Computed values

We ran GGA-PBEsol on GaVO4 [I-4] and found that its volume per atom is 20.4 Å3/atom.
When InTi2AlSb4 [R3m] is calculated with r²SCAN, the density is 5.232 g/cc, the average nearest-neighbor distance is 2.747 angstrom, the a is 4.575 angstrom, the c-axis lattice parameter is 38.06 angstrom and the ⟨d⟩ from the Ti site to its 4 NNs is 2.798 angstrom.
We ran r²SCAN on LiBeSb [P6_3mc] and found that its mean phonon thermal conductivity κph at a temperature of 300 K is 9.288 W/mK, its κL perpendicular to c at room temperature is 8.557 W/mK and its κl,avg (300 K, no isotope scattering) is 9.462 W/mK.
We ran WC on magnesium sulfide (MgS) [R3m] and found that its calculated bandgap energy is 3.28 eV.
When Pb4SSe2Te [R3m] (2 GPa) is calculated with HSE, the a is 4.333 angstrom, the c-axis lattice parameter is 42.46 angstrom, the density is 8.272 g/cc, the average nearest-neighbor distance is 3.037 angstrom, the d_min(S–first shell) is 2.974 angstrom and the distance from sulfur to the furthest atom in its first coordination sphere is 2.979 angstrom.
We ran mBEEF on Zr2Al [I4/mcm] and found that its formation energy per atom is -0.35 eV/atom.
We ran MACE-MPA-0 (machine-learned potential) on CaAg2GaS4 [I-42m] (remark: without LO-TO splitting) and found that its highest Γ-point phonon frequency is 316 cm^-1.
We ran rVV10 on CrO2 [R3m] (remark: without LO-TO splitting) and found that its highest Γ-point phonon frequency is 759 cm^-1. When CrO2 (P42/mnm) is measured, the highest zone-centre phonon is 682 cm⁻¹ (polarized Raman spectroscopy).
We ran DD-PBE0 on K2SrSnS4 [I-42m] (-4.5% (001) biaxial strain) and found that its calculated smallest direct gap is 3.982 eV.
We ran HSE on BaSr2Zn [I4/mmm] and found that its lowest zone-centre optic mode frequency (negative when imaginary) is 49.38 cm^-1.
We ran GGA-PBEsol on Pb3Ga3Ge2SbO14 [P321] and found that its ΘD (elastic) is 326.5 K.
When ZnAlNO [Pmc2_1] is calculated with revPBE0, the calculated bandgap energy is 4.21 eV.
We ran HSE on Sc2SnO5 [Cmc2_1] and found that its lowest zone-centre optic mode frequency (negative when imaginary) is -133.4 cm^-1.
When Na2InLaIBr5 [P1] is calculated with PET-MAD-S 1.6 (machine-learned potential) (remark: without LO-TO splitting), the highest Γ-point phonon frequency is 164 cm^-1.
When La4CuAu2Ge [Pmm2] is calculated with HSE, the DOS within ~0.4 eV of EF is 0.751 states/eV per atom, the highest Γ-point phonon frequency of the simulation cell is 143.4 cm^-1 and the energy of mixing ΔE_mix (reference states: La4Au3Ge and La4Cu3Ge, both in space group Pmm2) is 0.009 meV/atom.
When alpha-silver gallium oxide [R-3m] (under uniaxial strain of -1% in the [0001] direction) is calculated with r²SCAN, the strain energy is 1.620 meV/atom and the uniaxial stress (+ tensile, − compressive) is -4.196 GPa.